With DFT-r2SCAN, we obtain for perovskite YGaO3 (space group Pnma) (remark: without LO-TO splitting) a highest optical phonon frequency at Γ of 676 cm^-1.
Calculations on AsSr (space group P$\bar{6}$2m, No. 189) with r²SCAN and r²SCAN+rVV10 yield a total (electronic + ionic) dielectric constant of 11.4.
With DFT-r2SCAN, we obtain for CrO$_{4}$Pd (space group Cmmm, No. 65) (absolute temperature 600 K) a median heat-carrier speed in the most thermally conductive direction of 3.5 km/s and a κ-weighted median phonon lifetime for transport along the most conductive direction of 3.6 ps.
Calculations on orthorhombic NaO$_{3}$Ta (space group Pnma, No. 62) (absolute temperature 300 K) with DFT-r2SCAN yield a lattice thermal conductivity along the a axis of 4.7 W/m·K, a κ$_{lat}$ (b axis) of 4.3 W/m·K and a κ$_{ph}$ ∥ c of 4.7 W/m·K.
Calculations on C14 Laves phase DyMg2 (space group P63/mmc) with DFT-r2SCAN yield a superconducting energy gap in the absence of 4f moments of 0.052 meV, a London penetration depth in the absence of 4f moments of 71 nm, a ξ (no 4f moments) of 980 nm, an electronic specific heat coefficient γ including electron-phonon enhancement of 8.9 mJ/(K² mol of formula units), a density of states at the Fermi level for both spins of 0.87 per eV per atom and an ω$_{p}$ of 3.3 eV.
Calculations on cubic perovskite H$_{3}$KMg with DFT-HSE06 yield a high-frequency dielectric constant of 3.32, a real part of the refractive index of 1.82, a birefringence Δn of 0.000, a below-bandgap Fresnel reflectance of 0.085 and an electronic polarizability volume of 6.62 Å³ per formula unit.
With HSE06+SOC, we obtain for holes in the valence band of double perovskite Ca$_{3}$O$_{6}$Te a thermopower at 600 K for a doping level of 1e+18 cm⁻³ of 828 μV K⁻¹, a thermopower at 600 K for a doping level of 1e+19 cm⁻³ of 630 μV K⁻¹, a thermopower at 600 K for a doping level of 1e+20 cm⁻³ of 431 μV K⁻¹ and a thermopower at 600 K for a doping level of 1e+21 cm⁻³ of 233 μV K⁻¹.
Calculations on Se$_{2}$Te (space group P2$_{1}$, No. 4) with r²SCAN+SOC (remark: The undoped crystal's own electrons and holes change the coefficient by 10 μV/K or more up to 10¹⁸ per cm³ at 900 K, and the second set's often at heavier doping and lower temperature too. Those values hang on the gap, and on giving electrons and holes the same relaxation time. r2SCAN usually makes a gap too narrow. HSE06 gives these bands a gap of 1.25 eV) yield a Seebeck coefficient at zero doping and 600 K with 1/τ(E) ∝ DOS(E) of 341 μV K⁻¹ and a Seebeck coefficient at zero doping and 900 K with 1/τ(E) ∝ DOS(E) of 278 μV K⁻¹.
As measured, BaWO4 (I41/a) has a highest zone-centre phonon of 924 cm⁻¹ (scheelite, tetragonal, powder, Raman). With DFT-r2SCAN, we obtain for scheelite-type BaWO4 (space group I41/a) (remark: without LO-TO splitting) a highest optical phonon frequency at Γ of 938 cm^-1.
Experiment gives BLi (P63/mmc) a bulk modulus of 48 GPa. Calculations on BLi (space group P6$_{3}$/mmc, No. 194) with DFT-r2SCAN yield a B$_{0}$ of 59 GPa.
With DFT-r2SCAN, we obtain for CsO$_{19}$P$_{5}$Ti$_{3}$ (space group Cm, No. 8) a refractive index for light polarized at θ = 29° from z and φ = 180° from x of 1.777, a refractive index for light polarized at θ = 61° from z and φ = 0° from x of 1.791 and a refractive index for polarisation parallel to the b-axis of 1.801.
With DFT-HSE06, we obtain for MgIn2Se2S2 (space group R-3m) a high-frequency dielectric constant of 5.62, a real part of the refractive index of 2.37, a birefringence Δn of 0.026, a below-bandgap Fresnel reflectance of 0.165 and an electronic polarizability volume of 25.9 Å³ per formula unit.
Calculations on Cu$_{2}$FeInS$_{4}$ (space group I$\bar{4}$2m, No. 121) with DFT-r2SCAN yield an average vibrational frequency of the copper atoms of 120 cm^-1, an average vibrational frequency of the iron atoms of 193 cm^-1, an average vibrational frequency of the indium atoms of 120 cm^-1 and an average vibrational frequency of the sulfur atoms of 265 cm^-1.
Calculations on Ba$_{3}$F$_{2}$In$_{2}$O$_{5}$ (space group I4/mmm, No. 139) with DFT-HSE06 yield a high-frequency dielectric constant of 3.39, a real part of the refractive index of 1.84, a birefringence Δn of 0.078, a below-bandgap Fresnel reflectance of 0.088 and an electronic polarizability volume of 21.2 Å³ per formula unit.
With HSE06+SOC, we obtain for mobile electrons in CdHgSeTe (space group R3m, No. 160) a maximum power factor divided by relaxation time at room temperature of 0.67 ×10¹⁰ W/(m K² s), a maximum power factor divided by relaxation time at 600 K of 2.1 ×10¹⁰ W/(m K² s) and a maximum power factor divided by relaxation time at 900 K of 4.3 ×10¹⁰ W/(m K² s).
With r²SCAN+SOC, we obtain for Ag$_{2}$BaSe$_{2}$ (space group P$\bar{3}$m1, No. 164) (remark: The undoped crystal's own electrons and holes change the coefficient by 10 μV/K or more up to 10¹⁸ per cm³ at 900 K, and the second set's often at heavier doping and lower temperature too. Those values hang on the gap, and on giving electrons and holes the same relaxation time. r2SCAN usually makes a gap too narrow. HSE06 gives these bands a gap of 1.50 eV) a σ$_{a}$/τ (undoped, 600 K) of 0.00013 ×10¹⁸ per Ω m s, a σ$_{a}$/τ (undoped, 900 K) of 0.0077 ×10¹⁸ per Ω m s, an intrinsic c-axis conductivity normalised by the relaxation time τ at 600 K of 0.00011 ×10¹⁸ per Ω m s and an intrinsic c-axis conductivity normalised by the relaxation time τ at 900 K of 0.0067 ×10¹⁸ per Ω m s.
Calculations on FeO$_{6}$SbV (space group P4$_{2}$nm, No. 102) (absolute temperature 300 K) with r²SCAN+U yield a κ$_{L}$ of 14 W/m·K, a κ$_{lat}$ without phonon-isotope scattering of 14 W/m·K, a lattice contribution to the thermal conductivity with 100 nm grains of 8.5 W/m·K, a lattice thermal diffusivity α$_{L}$ of 4.8 mm²/s, a heat capacity at constant volume (C$_{v}$) of 2.85 MJ/(m³ K) and a heat-capacity-weighted anharmonic phonon linewidth as a percentage of frequency of 1.5.
With DFT-HSE06, we obtain for Zn2SiF8 (space group C2/m) a high-frequency dielectric constant of 2.17, a real part of the refractive index of 1.47, a birefringence Δn of 0.011, a below-bandgap Fresnel reflectance of 0.037 and an electronic polarizability volume of 7.95 Å³ per formula unit.
With DFT-r2SCAN, we obtain for F$_{3}$ORu (space group P2$_{1}$2$_{1}$2$_{1}$, No. 19) (absolute temperature 300 K) a lattice thermal conductivity along the a axis of 3.1 W/m·K, a κ$_{lat}$ (b axis) of 5.8 W/m·K and a κ$_{ph}$ ∥ c of 3.6 W/m·K.
Calculations on BaCuLaTe$_{3}$ (space group Cmcm, No. 63) with DFT-HSE06 yield a high-frequency dielectric constant of 7.36, a real part of the refractive index of 2.71, a birefringence Δn of 0.156, a below-bandgap Fresnel reflectance of 0.213 and an electronic polarizability volume of 32.2 Å³ per formula unit.
Experimentally, NaHF2 (R-3m) has a refractive index of 1.33 (single crystal, at 589 nm, along c). Calculations on NaHF2 (space group R-3m) with DFT-HSE06 yield a high-frequency dielectric constant of 1.66, a real part of the refractive index of 1.29, a birefringence Δn of 0.074, a below-bandgap Fresnel reflectance of 0.016 and an electronic polarizability volume of 2.01 Å³ per formula unit.
Calculations on bulk Janus 3R-MoSSe with r²SCAN and r²SCAN+rVV10 yield a high-frequency dielectric constant of 12.6, a phonon contribution to the static permittivity of 0.23, a real part of the refractive index of 3.55, a birefringence Δn of 1.409, a below-bandgap Fresnel reflectance of 0.314 and an electronic polarizability volume of 10.9 Å³ per formula unit.
With r²SCAN+U, we obtain for F$_{6}$Rb$_{2}$U (space group Cmcm, No. 63) a theoretical minimum direct energy gap of 1.87 eV and a theoretical E$_{g}$ (with SOC) of 1.71 eV.
With DFT-r2SCAN, we obtain for SrHo2S4 (space group Pnma) (at 600 K) a median heat-carrier MFP of 17 nm, a median heat-carrier speed of 2.2 km/s and a median relaxation time of heat-carrying phonons of 5.7 ps.